HfSe2 (P-3m1): theory against experiment

Electronic dielectric constant
- calculated, r2SCAN: 10.64
- expt.: 8.05 (in the basal plane, infrared reflectivity)
- expt.: 7.25 (in the basal plane, FTIR micro-reflectance)